terbium tetraboride [P4/mbm]; vdW-DF-cx; bulk modulus B_0 184 GPa; vs experiment: bulk modulus = 176.1 GPa (powder, 295 K, diamond-cell XRD to 10 GPa)
YbAgGe [P-62m]; rev-vdW-DF2; bulk modulus B_0 74 GPa